Computed values

* AgGaP2S6 (space group P2_1, #4): r²SCAN+rVV10 bulk modulus K 34 GPa
* Os2P2Th (space group P4/nmm, #129): r²SCAN+rVV10 bulk modulus K 229 GPa
* B6MgTa2 (space group R-3m, #166): r2SCAN meta-GGA bulk modulus K 267 GPa
* Mg3In2Cl8 (space group R-3m): r²SCAN+rVV10 bulk modulus K 15 GPa
* Hg5Cd5Te2S8 (space group P21): r²SCAN+rVV10 bulk modulus K 56 GPa
* B2O6V3 (space group Pnnm, #58): r²SCAN+U bulk modulus K 148 GPa
* Cd2Mn3O8 (space group C2/m, #12): r²SCAN+U bulk modulus K 157 GPa
* orthorhombic nickel germanide (space group Pnma, #62): DFT (PBEsol) bulk modulus K 156 GPa
* B4Cd2Zr3 (space group P-3m1, #164): r2SCAN meta-GGA bulk modulus K 135 GPa
* Li2Nd2Si3 (space group Cmcm, #63): r2SCAN meta-GGA bulk modulus K 70 GPa
* C3H10PO3N (space group P2_1, #4): r²SCAN+rVV10 bulk modulus K 18 GPa
* As2Te (space group P-3m1, #164): r²SCAN+rVV10 bulk modulus K 41 GPa
* CuO2Ti4 (space group P6_3/mmc, #194): r2SCAN meta-GGA bulk modulus K 177 GPa
* Ba3O6Y2 (space group R-3c, #167): r2SCAN meta-GGA bulk modulus K 81 GPa
* B2TaW (space group P2_1/m, #11): r2SCAN meta-GGA bulk modulus K 329 GPa [observed: Ta0.5W0.5B (alloy, Cmcm): bulk modulus 337 GPa (radial X-ray diffraction in a diamond-anvil cell)]
* Cu2KS4Ta (space group Ama2, #40): r2SCAN meta-GGA bulk modulus K 24 GPa
* BaGeIr2Si (space group P4/nmm, #129): r2SCAN meta-GGA bulk modulus K 81 GPa
* IrMgOsV (space group F-43m, #216): r2SCAN meta-GGA bulk modulus K 243 GPa
* trivanadium tetrasulfide (space group C2/m, #12): r2SCAN meta-GGA bulk modulus K 84 GPa
* Cl2InTl (space group P4mm, #99): r²SCAN+rVV10 bulk modulus K 23 GPa
* Hf5N6Rb (space group R-3m, #166): r2SCAN meta-GGA bulk modulus K 192 GPa
* BSb2Ti3Zr3 (space group P-62m, #189): r2SCAN meta-GGA bulk modulus K 130 GPa
* AlH3O6W (space group P6_3, #173): r²SCAN+rVV10 bulk modulus K 63 GPa
* TiW3 (space group Fm-3m): DFT (PBEsol) bulk modulus K 266 GPa